Simulation summary

MGGAC predicts that the Ca-Co compound CaCo5 in P6/mmm, hexagonal (+3.6% [11-20]/[1-100] shear strain) has a theoretical band gap of 0.00 eV.
PBEsol gives Zn4Mg3Se3Te4 in R3m a theoretical band gap of 0.46 eV.
HSE06 predicts that Ge3 S3 Sc2 Te3 in R3m, rhombohedral has a theoretical band gap of 0.00 eV.
HSE06 gives K2 O4 P1 Tl1 in Imm2, orthorhombic (ε_biax = +1.5% in the (001) plane, all other strains zero) a theoretical band gap of 5.04 eV.
HSE06 gives Pt5Zn in P4/mmm a theoretical band gap of 0.00 eV.
HSE06+D3(BJ) gives S2 Se2 Ti1 W1 in P-3m1, trigonal (in the unit cell of NbWS2Se2) a theoretical band gap of 0.00 eV.
optB88-vdW predicts that LuSe5 (lutetium selenide) in Cmcm, orthorhombic (+1.5% biaxial strain parallel to (010)) has a theoretical band gap of 0.00 eV.
PBEsol predicts that HfFe5 in F-43m (-1% biaxial strain in the (001) plane) has a theoretical band gap of 0.00 eV.
LDA gives rocksalt dipotassium disulfide a theoretical band gap of 0.00 eV.
rVV10 predicts that TaPt3Se8 (tantalum platinum selenide) in C2/m, monoclinic (uniaxial [001] strain of +1.6%) has a theoretical band gap of 0.00 eV.
MS1 gives chlorothiazide (C7H6ClN3O4S2) in P1, triclinic (+1.5% biaxial strain parallel to (001)) a theoretical band gap of 3.83 eV.
HSE06 predicts that the In-Ga compound InGa2 in I4/mmm, tetragonal (in the unit cell of InSn2) (remark: doubtful: it relaxed to a cell whose proportions differ from the given one's by over 8%) has a theoretical band gap of 0.00 eV.
r2SCAN+rVV10 gives IrNiCu2 in C2/m a theoretical band gap of 0.00 eV.
Experiment gives SrLaCuS3 (alloy, Pnma) a band gap of 1.86 eV (diffuse reflectance). HSE06 gives SrLaCuS3 (strontium lanthanum copper sulfide) in Cmcm, orthorhombic a theoretical band gap of 2.35 eV.
r2SCAN+rVV10 gives C6H10INO2 in P-1, triclinic a theoretical band gap of 4.11 eV.
evGW@r2SCAN gives Mo2 S1 Se1 Te2 in P3m1, trigonal a theoretical band gap of 0.73 eV.